{"compound": "Sc4As2SbSe", "space_group": "P2/m", "system": "+1.2% biaxial strain in the (001) plane", "method": "r²SCAN", "lattice parameter along the a axis [Å]": 6.922, "lattice parameter b [Å]": 3.984, "lattice parameter c [Å]": 6.812, "crystal density [g/cm³]": 4.978, "average nearest-neighbor distance ⟨d_NN⟩ [Å]": 2.769, "minimum distance from As to its nearest neighbors [Å]": 2.732}
{"compound": "BaAu2AlSn intermetallic", "space_group": "P4/nmm", "system": "at 0.5 GPa", "method": "r²SCAN", "lattice parameter along the a axis [Å]": 4.781, "lattice parameter c [Å]": 10.65, "crystal density [g/cm³]": 9.237, "average nearest-neighbor distance ⟨d_NN⟩ [Å]": 2.836, "minimum distance from Au to its nearest neighbors [Å]": 2.550, "maximum first-shell bond length around gold [Å]": 2.929}
{"compound": "MoAu4", "space_group": "C2/m", "system": "-1% biaxial strain in the (010) plane", "method": "GGA-PBEsol", "lattice parameter along the a axis [Å]": 8.923, "lattice parameter b [Å]": 4.149, "lattice parameter c [Å]": 6.296, "crystal density [g/cm³]": 17.71, "average nearest-neighbor distance ⟨d_NN⟩ [Å]": 2.806, "minimum distance from Mo to its nearest neighbors [Å]": 2.808}
{"compound": "scheelite GeO4Zr", "system": "-1% biaxial strain in the (001) plane", "measured": "unstrained GeO4Zr (scheelite type, I41/a): a = 4.87, c = 10.57 Å", "method": "r²SCAN", "lattice parameter along the a axis [Å]": 4.830, "lattice parameter c [Å]": 10.69, "crystal density [g/cm³]": 6.071, "average nearest-neighbor distance ⟨d_NN⟩ [Å]": 1.828, "minimum distance from Zr to its nearest neighbors [Å]": 2.127, "maximum first-shell bond length around zirconium [Å]": 2.281}
{"compound": "strontium nickel tin silicide Sr2Ni2SnSi3", "space_group": "Cm", "system": "-1.5% uniaxial strain along [100]", "method": "r²SCAN", "lattice parameter along the a axis [Å]": 8.699, "lattice parameter b [Å]": 8.351, "lattice parameter c [Å]": 8.893, "crystal density [g/cm³]": 5.255, "average nearest-neighbor distance ⟨d_NN⟩ [Å]": 2.571, "minimum distance from Sr to its nearest neighbors [Å]": 3.116}
{"compound": "lead manganese rhenium oxide Pb2MnReO6", "space_group": "Fm-3m", "method": "GGA-PBEsol", "remark": "doubtful", "lattice parameter along the a axis [Å]": 7.872, "crystal density [g/cm³]": 10.23, "average nearest-neighbor distance ⟨d_NN⟩ [Å]": 2.123}
{"compound": "Nb8V intermetallic", "space_group": "I4/mmm", "method": "r²SCAN", "lattice parameter along the a axis [Å]": 9.813, "lattice parameter c [Å]": 3.270, "crystal density [g/cm³]": 8.375, "average nearest-neighbor distance ⟨d_NN⟩ [Å]": 2.794, "minimum distance from Nb to its nearest neighbors [Å]": 2.775, "maximum first-shell bond length around niobium [Å]": 3.322}
{"compound": "Ru3Pt2NiAl2 intermetallic", "space_group": "P4/mmm", "method": "r²SCAN", "lattice parameter along the a axis [Å]": 2.774, "lattice parameter c [Å]": 14.02, "crystal density [g/cm³]": 12.41, "average nearest-neighbor distance ⟨d_NN⟩ [Å]": 2.600, "minimum distance from Ru to its nearest neighbors [Å]": 2.571, "maximum first-shell bond length around ruthenium [Å]": 2.774}
{"compound": "Zr2PtS6", "space_group": "P-3m1", "method": "r2SCAN+rVV10", "lattice parameter along the a axis [Å]": 3.625, "lattice parameter c [Å]": 16.90, "crystal density [g/cm³]": 4.921, "average nearest-neighbor distance ⟨d_NN⟩ [Å]": 2.506}
{"compound": "BaLaNO", "space_group": "R3m", "system": "-0.8% biaxial strain in the (0001) plane", "method": "HSE", "lattice parameter along the a axis [Å]": 3.761, "lattice parameter c [Å]": 19.11, "crystal density [g/cm³]": 6.516, "average nearest-neighbor distance ⟨d_NN⟩ [Å]": 2.593, "minimum distance from La to its nearest neighbors [Å]": 2.480, "maximum first-shell bond length around lanthanum [Å]": 2.687}
{"compound": "VMo2NbO8", "space_group": "P2/m", "method": "r²SCAN", "lattice parameter along the a axis [Å]": 4.826, "lattice parameter b [Å]": 2.798, "lattice parameter c [Å]": 9.647, "crystal density [g/cm³]": 5.913, "average nearest-neighbor distance ⟨d_NN⟩ [Å]": 1.959, "β angle of the conventional unit cell [deg]": 90.63}
{"compound": "Br2CdI4InRb", "space_group": "C2", "system": "-1.5% biaxial strain in the (001) plane", "method": "HSE", "lattice parameter along the a axis [Å]": 7.213, "lattice parameter b [Å]": 12.98, "lattice parameter c [Å]": 8.254, "crystal density [g/cm³]": 4.225, "average nearest-neighbor distance ⟨d_NN⟩ [Å]": 2.891, "minimum distance from I to its nearest neighbors [Å]": 2.908}
{"compound": "hafnium selenide HfSe3", "space_group": "P21/m", "system": "-2% biaxial strain in the (001) plane", "measured": "HfSe3 (P21/m): a = 5.379 Å (295 K, powder X-ray diffraction, on the paper's own axes)", "method": "r2SCAN+D3(BJ)", "lattice parameter along the a axis [Å]": 5.284, "lattice parameter b [Å]": 3.642, "lattice parameter c [Å]": 9.525, "crystal density [g/cm³]": 7.591, "average nearest-neighbor distance ⟨d_NN⟩ [Å]": 2.526, "minimum distance from Hf to its nearest neighbors [Å]": 2.693}
{"compound": "Ga4SiC4", "space_group": "P63mc", "system": "+0.75% biaxial strain in the (0001) plane", "method": "HSE", "lattice parameter along the a axis [Å]": 3.324, "lattice parameter c [Å]": 22.61, "crystal density [g/cm³]": 5.450, "average nearest-neighbor distance ⟨d_NN⟩ [Å]": 1.971, "minimum distance from C to its nearest neighbors [Å]": 1.882, "maximum first-shell bond length around carbon [Å]": 2.178}
{"compound": "ZrCu2Ga intermetallic", "space_group": "P63/mmc", "method": "r²SCAN", "lattice parameter along the a axis [Å]": 4.170, "lattice parameter c [Å]": 8.041, "crystal density [g/cm³]": 7.902, "average nearest-neighbor distance ⟨d_NN⟩ [Å]": 2.568}
{"compound": "Ag2MgSiTe4", "space_group": "I-42m", "method": "HSE", "lattice parameter along the a axis [Å]": 6.283, "lattice parameter c [Å]": 12.70, "crystal density [g/cm³]": 5.157, "average nearest-neighbor distance ⟨d_NN⟩ [Å]": 2.632, "minimum distance from Ag to its nearest neighbors [Å]": 2.785, "maximum first-shell bond length around silver [Å]": 2.785}